First-principles data

| formula | symmetry | case | theory | remark | result | measured |
|---|---|---|---|---|---|---|
| PdNiSi$_2$ | Pmm2, orthorhombic | C$_{Si}$ (next to 2 Ni, 4 Pd and 4 Si), 12.5% C substitution | r2SCAN | - | N(E) within ~0.4 eV of E$_F$ 0.301 states/eV per atom | - |
| rutile (TiO$_2$) | - | (100) surface plane, film thickness 4.6 Å | MACE-MPA-0+D3(BJ) (machine-learned potential) | - | surface energy per unit area 0.98 J/m^2 | TiO2 (rutile, P42/mnm): mean surface energy 2.2 J/m² (surface enthalpy) |
| LuBiV$_2$O$_8$ | I-4, tetragonal | - | mBJ | doubtful | direction-averaged hole mass m$_h$ (harmonic mean) 3.784 m0 | - |
| Ga$_4$AsP$_3$ | P-43m, cubic | - | PBE | - | V/N 21.5 Å³ per atom | - |
| wurtzite InAs | P63mc | (10-10) surface, 3.7 Å film | WC | doubtful: it includes the strain energy of another functional's geometry | surface energy per unit area 0.43 J/m^2 | InAs (F-43m): surface energy 0.43 J/m² (single crystal, (110) face, indentation) |
| LaSb$_2$As$_3$ | Amm2, orthorhombic | biaxially strained by +1.5% in the ordered crystal's own (10-10) plane | WC+SOC | - | N(E) within ~0.4 eV of E$_F$ 0.406 states/eV per atom | - |
| HfSnS$_4$ | C2/m, monoclinic | - | PBEsol | doubtful: it includes the strain energy of another functional's geometry | heat of formation -0.97 eV per atom | - |
| MoSi$_4$C$_5$ | P3m1, trigonal | - | GFN1-xTB (tight binding) | - | bulk elastic modulus 171 GPa | - |
| In$_5$GaSe$_6$ | Cm, monoclinic | - | r²SCAN+D3(BJ) | - | heat of formation -0.66 eV per atom | - |
| HfZrO$_4$ | P2$_1$/c, monoclinic | (001) surface plane, film thickness 10.7 Å | r2SCAN | - | ionisation energy 6.82 eV | - |
| K2Na3Cl5 | I4/mmm | (100) surface, 8.4 Å film | PBE+D3 | - | electron affinity (EA) 1.70 eV | - |
| IrNiGe$_2$ | Pmn2$_1$, orthorhombic | (100) surface plane, film thickness 5.4 Å | revPBE | - | N(E) within ~0.2 eV of E$_F$ 0.501 states/eV per atom | - |
| ScAl2B5N8 | Cm | - | r2SCAN | - | direction-averaged hole mass m$_h$ (harmonic mean) 2.415 m0 | - |
| MgGeN2 | P3m1 | neutral Mg vacancy, 36-atom cell | PBE+D3(BJ) | - | net spin magnetic moment per cell 2 μ_B; maximum atom-resolved spin moment 0.561 μ_B | - |
| fluorite-type Al2Cu | Fm-3m | - | PBEsol | - | V/N 15.7 Å³ per atom | Al2Cu (I4/mcm): volume 14.96 Å³/atom (diffraction) |
| HgZnSSe | P3m1, trigonal | - | PBEsol | - | V/N 23.8 Å³ per atom | - |
| BeNi3Al2 | Cmmm | (010) surface, 6.0 Å film | PW91 | - | N(E) within ~0.2 eV of E$_F$ 0.480 states/eV per atom | - |
| Ta$_2$O$_5$ | Cmmm, orthorhombic | Nb$_{Ta}$, sublattice concentration 1/8 | AM05 | doubtful: it includes the strain energy of another functional's geometry | substitutional energy 0.59 eV | - |
| GaAl$_2$P$_3$ | P3m1, trigonal | - | HSE06@PBE | - | calculated minimum direct band gap 2.980 eV | - |
| C16 Zr$_2$Fe | - | (101) surface plane, film thickness 4.2 Å | SevenNet-0 (machine-learned potential) | - | surface energy per unit area 1.61 J/m^2 | - |
| hexagonal CdS | - | (11-20) surface plane, film thickness 4.1 Å | PBEsol+D3(BJ) | - | electron affinity (EA) 3.50 eV | CdS (P63mc): electron affinity 4.5 eV |
| Si$_3$CGe$_2$ | P3m1, trigonal | (11-20) surface plane, film thickness 3.6 Å | PBEsol | - | surface energy per unit area 0.59 J/m^2 | - |
| ScInAlN$_3$ | P3m1, trigonal | Pb$_{In}$, sublattice concentration 1/4 | MACE-MPA-0 (machine-learned potential) | - | substitutional energy 2.16 eV | - |
| TaNbP$_2$ | Pc, monoclinic | (010) surface plane, film thickness 9.4 Å | PBEsol | - | average nearest-neighbor distance ⟨d$_{NN}$⟩ 2.461 Å; film thickness measured between the outermost atomic centers 8.398 Å; minimum nearest-neighbour distance 2.362 Å | - |
| In$_2$AlGaO$_6$ | R3, rhombohedral | Zn$_{In}$ (site 2 of 2), 25% Zn substitution | PBEsol | - | maximum atom-resolved spin moment 0.108 μ_B | - |
| Mg$_2$TiGeO$_6$ | R3, rhombohedral | - | r2SCAN | - | mass per unit volume 4.418 g/cm3; average nearest-neighbor distance ⟨d$_{NN}$⟩ 1.903 Å; cell length a 5.009 Å; c-axis length 13.75 Å; mean Ti–neighbor distance (6 nearest neighbors) 1.978 Å; mean Ge–neighbor distance (6 nearest neighbors) 1.917 Å | - |
| Ti$_6$Pt$_7$Al$_{16}$ | Fm-3m, cubic | - | PET-OMat-S (machine-learned potential) | - | heat of formation -0.82 eV per atom | - |
| ZnSiO$_3$ | Ibam, orthorhombic | - | MACE-MPA-0 (machine-learned potential) | - | V/N 14.5 Å³ per atom | ZnSiO3 (C2/c): volume 11.05 Å³/atom (diffraction) |
| Ga6AsSb5 | Cm | Si substituting for Ga (site 6 of 6), 1 in 18 | PBEsol | doubtful | substitutional energy 1.02 eV | - |
| β-MgCl$_2$ | - | - | PBE+D3(BJ) | - | V/N 22.1 Å³ per atom | volume 22.68 Å³/atom (diffraction) |
| AgCuBr$_2$ | P3m1, trigonal | - | PBE | - | V/N 27.0 Å³ per atom | - |
| L21 Ru$_2$FeSi | - | (110) surface plane, film thickness 4.2 Å | PBEsol | - | net magnetic moment μ 0.81 μB per atom | - |